Computed values

Within DFT-r2SCAN, WC-type molybdenum mononitride is found to have a resistivity from phonons at 300 K (in the basal plane) of 24.62 μΩ cm, a resistivity from phonons at 300 K (along c) of 20.10 μΩ cm, an electron-phonon coupling constant λ of 1.307 and an electrons' mean free path at 300 K of 2.594 nm.
Measurements on TiB2 (P6/mmm) at ambient pressure find a resistivity of 7.4 μΩ cm (polycrystal, 99% dense, 298 K, four-point ac impedance) and a resistivity of 6.5 μΩ cm (single crystal, along c, 293 K). hexagonal titanium diboride (at a pressure of 3 GPa) was studied in DFT-PBEsol, where its resistivity from phonons at 300 K (in the basal plane) equals 5.770 μΩ cm, its resistivity from phonons at 300 K (along c) equals 7.240 μΩ cm, its electron-phonon coupling constant λ equals 0.113 and its electrons' mean free path at 300 K equals 42.77 nm.
Experiment gives unstrained NbC (Fm-3m) a resistivity of 35 μΩ cm (295 K, handbook value), a resistivity of 50 μΩ cm (298 K, approximate value, very pure stoichiometric carbide) and an electron–phonon coupling constant of 0.72. Within DFT-PBEsol, rock-salt NbC (Fm-3m) (-0.8% biaxial strain in the (001) plane) is found to have a resistivity from phonons at 300 K (in the basal plane) of 16.09 μΩ cm, a resistivity from phonons at 300 K (along c) of 18.46 μΩ cm, an electron-phonon coupling constant λ of 0.777 and an electrons' mean free path at 300 K of 4.344 nm.
As measured, YB2 (P6/mmm) has a resistivity of 39 μΩ cm (AlB2 type, single crystal, in the basal plane) and a resistivity of 39 μΩ cm (298 K). Within DFT-r2SCAN, AlB2-type yttrium diboride is found to have a resistivity from phonons at 300 K (in the basal plane) of 14.17 μΩ cm, a resistivity from phonons at 300 K (along c) of 15.67 μΩ cm, an electron-phonon coupling constant λ of 0.414 and an electrons' mean free path at 300 K of 9.720 nm.
Experimentally, unstrained ScS (Fm-3m) has a resistivity of 20 μΩ cm (300 K). Experimentally, unstrained ScS (rocksalt, Fm-3m) has an electron–phonon coupling constant of 0.61 (ceramic, by McMillan's formula, specific heat with McMillan formula). rock-salt scandium monosulfide (Fm3̄m) (+0.8% [001] uniaxial strain) was studied in DFT-r2SCAN, where its resistivity from phonons at 300 K (in the basal plane) equals 35.24 μΩ cm, its resistivity from phonons at 300 K (along c) equals 39.83 μΩ cm, its electron-phonon coupling constant λ equals 0.972 and its electrons' mean free path at 300 K equals 2.450 nm.
As measured, Zr (P63/mmc) has a resistivity of 40 μΩ cm (α hcp), a resistivity of 42.1 μΩ cm (polycrystal, 293 K, handbook value) and an electron–phonon coupling constant of 0.41 (hcp). α-Zr (P63/mmc) was studied in DFT-r2SCAN, where its resistivity from phonons at 300 K (in the basal plane) equals 44.72 μΩ cm, its resistivity from phonons at 300 K (along c) equals 38.08 μΩ cm, its electron-phonon coupling constant λ equals 0.534 and its electrons' mean free path at 300 K equals 3.931 nm.
B2 LaMg (Pm3̄m) (-1% [001] uniaxial strain) was studied in DFT-PBEsol, where its resistivity from phonons at 300 K (in the basal plane) equals 40.89 μΩ cm, its resistivity from phonons at 300 K (along c) equals 41.33 μΩ cm, its electron-phonon coupling constant λ equals 0.516 and its electrons' mean free path at 300 K equals 3.761 nm.
Within DFT-PBEsol, anti-rutile dititanium nitride ((001) plane strained biaxially by +3.6%) is found to have a resistivity from phonons at 300 K (in the basal plane) of 47.80 μΩ cm, a resistivity from phonons at 300 K (along c) of 16.36 μΩ cm, an electron-phonon coupling constant λ of 0.372 and an electrons' mean free path at 300 K of 4.921 nm.
In experiments on unstrained Ti (P63/mmc), the resistivity is 45.35 μΩ cm (single crystal, in the basal plane, 273 K) and the resistivity is 48 μΩ cm (single crystal, along c, 273 K). In experiments on unstrained Ti (hcp, P63/mmc), the electron–phonon coupling constant is 0.38. alpha-titanium ((0001) plane strained biaxially by -1.5%) was studied in DFT-r2SCAN, where its resistivity from phonons at 300 K (in the basal plane) equals 43.66 μΩ cm, its resistivity from phonons at 300 K (along c) equals 40.62 μΩ cm, its electron-phonon coupling constant λ equals 0.501 and its electrons' mean free path at 300 K equals 3.195 nm.
In the lab, unstrained CoAl (Pm-3m) shows a resistivity of 16.6 μΩ cm. B2 CoAl (Pm-3m) (-2% uniaxial strain along [001]) was studied in DFT-PBEsol, where its resistivity from phonons at 300 K (in the basal plane) equals 3.828 μΩ cm, its resistivity from phonons at 300 K (along c) equals 4.031 μΩ cm, its electron-phonon coupling constant λ equals 0.067 and its electrons' mean free path at 300 K equals 62.34 nm.
MoTaNb (I4mm) (keeping the NbWMo lattice) was studied in DFT-r2SCAN, where its resistivity from phonons at 300 K (in the basal plane) equals 8.328 μΩ cm, its resistivity from phonons at 300 K (along c) equals 12.80 μΩ cm, its electron-phonon coupling constant λ equals 0.513 and its electrons' mean free path at 300 K equals 7.793 nm.
Experiment gives Zr2Si (I4/mcm) a resistivity of 49.4 μΩ cm (tetragonal). Within DFT-r2SCAN, Zr2Si (I4/mcm) is found to have a resistivity from phonons at 300 K (in the basal plane) of 31.66 μΩ cm, a resistivity from phonons at 300 K (along c) of 11.99 μΩ cm, an electron-phonon coupling constant λ of 0.230 and an electrons' mean free path at 300 K of 9.861 nm.
Cd₃Hf (I4/mmm) was studied in DFT-PBEsol, where its resistivity from phonons at 300 K (in the basal plane) equals 34.52 μΩ cm, its resistivity from phonons at 300 K (along c) equals 37.28 μΩ cm, its electron-phonon coupling constant λ equals 0.692 and its electrons' mean free path at 300 K equals 4.077 nm.
When unstrained Zn (P63/mmc) is measured, the resistivity is 5.83 μΩ cm (single crystal, along c, 273 K) and the electron–phonon coupling constant is 0.38 (by McMillan's formula, from Tc and Debye temperature, mu* = 0.1). When unstrained Zn (hexagonal, P63/mmc) is measured, the resistivity is 5.9 μΩ cm (single crystal, in the basal plane, 298 K). Within DFT-PBEsol, hcp Zn (P63/mmc) (-1.2% biaxial strain in the (0001) plane) is found to have a resistivity from phonons at 300 K (in the basal plane) of 4.674 μΩ cm, a resistivity from phonons at 300 K (along c) of 4.920 μΩ cm, an electron-phonon coupling constant λ of 0.342 and an electrons' mean free path at 300 K of 20.88 nm.
As measured, unstrained Ag (Fm-3m) has a resistivity of 1.59 μΩ cm (DC), a resistivity of 1.59 μΩ cm (bulk) and an electron–phonon coupling constant of 0.1 (empirical, from tunnelling, Tc and specific heat). Within DFT-PBEsol, silver ((001) plane strained biaxially by -2%) is found to have a resistivity from phonons at 300 K (in the basal plane) of 1.589 μΩ cm, a resistivity from phonons at 300 K (along c) of 1.607 μΩ cm, an electron-phonon coupling constant λ of 0.119 and an electrons' mean free path at 300 K of 53.84 nm.
Measurements on unstrained MgB2 (AlB2 type, P6/mmm) find a resistivity of 10 μΩ cm (300 K, clean sample). Measurements on unstrained MgB2 (P6/mmm) find a resistivity of 9.6 μΩ cm (polycrystal, 300 K) and an electron–phonon coupling constant of 0.89 (polycrystal, 87.7% dense, by McMillan's formula, McMillan formula with Tc = 39 K). hexagonal magnesium diboride (+0.8% [0001] uniaxial strain) was studied in DFT-PBEsol, where its resistivity from phonons at 300 K (in the basal plane) equals 6.144 μΩ cm, its resistivity from phonons at 300 K (along c) equals 5.854 μΩ cm, its electron-phonon coupling constant λ equals 0.605 and its electrons' mean free path at 300 K equals 19.10 nm.
In experiments on TiAl3 (I4/mmm), the resistivity is 20 μΩ cm (film, approximate value). Within DFT-PBEsol, D022 titanium trialuminide is found to have a resistivity from phonons at 300 K (in the basal plane) of 9.730 μΩ cm, a resistivity from phonons at 300 K (along c) of 10.49 μΩ cm, an electron-phonon coupling constant λ of 0.161 and an electrons' mean free path at 300 K of 15.33 nm.
Within DFT-r2SCAN, MgLi (P4/mmm) (superlattice with a 1 + 1 repeat) is found to have a resistivity from phonons at 300 K (in the basal plane) of 6.261 μΩ cm, a resistivity from phonons at 300 K (along c) of 6.216 μΩ cm, an electron-phonon coupling constant λ of 0.308 and an electrons' mean free path at 300 K of 16.85 nm.
MoZrC₂ (P6̄m2) was studied in DFT-PBEsol, where its resistivity from phonons at 300 K (in the basal plane) equals 37.40 μΩ cm, its resistivity from phonons at 300 K (along c) equals 19.98 μΩ cm, its electron-phonon coupling constant λ equals 0.312 and its electrons' mean free path at 300 K equals 11.41 nm.
Within DFT-r2SCAN, discandium carbide (R3̄m) (remark: doubtful) is found to have a resistivity from phonons at 300 K (in the basal plane) of 37.80 μΩ cm, a resistivity from phonons at 300 K (along c) of 325.6 μΩ cm, an electron-phonon coupling constant λ of 0.185 and an electrons' mean free path at 300 K of 6.529 nm.
Within DFT-PBEsol, L12 Pt3In (Pm-3m) (-1.5% biaxial strain in the (001) plane) is found to have a resistivity from phonons at 300 K (in the basal plane) of 18.96 μΩ cm, a resistivity from phonons at 300 K (along c) of 21.06 μΩ cm, an electron-phonon coupling constant λ of 0.389 and an electrons' mean free path at 300 K of 5.804 nm.
Within DFT-r2SCAN, TaVN (P4/nmm) is found to have a resistivity from phonons at 300 K (in the basal plane) of 10.63 μΩ cm, a resistivity from phonons at 300 K (along c) of 57.13 μΩ cm, an electron-phonon coupling constant λ of 0.380 and an electrons' mean free path at 300 K of 9.076 nm.
Ga₃Ta (I4/mmm) ((001) plane strained biaxially by +2.4%) was studied in DFT-PBEsol, where its resistivity from phonons at 300 K (in the basal plane) equals 37.31 μΩ cm, its resistivity from phonons at 300 K (along c) equals 45.03 μΩ cm, its electron-phonon coupling constant λ equals 0.256 and its electrons' mean free path at 300 K equals 10.64 nm.
rock-salt lutetium monosulfide (+1.5% biaxial (001) strain at constant perpendicular cell length) was studied in DFT-PBEsol, where its resistivity from phonons at 300 K (in the basal plane) equals 26.27 μΩ cm, its resistivity from phonons at 300 K (along c) equals 22.10 μΩ cm, its electron-phonon coupling constant λ equals 0.812 and its electrons' mean free path at 300 K equals 3.886 nm.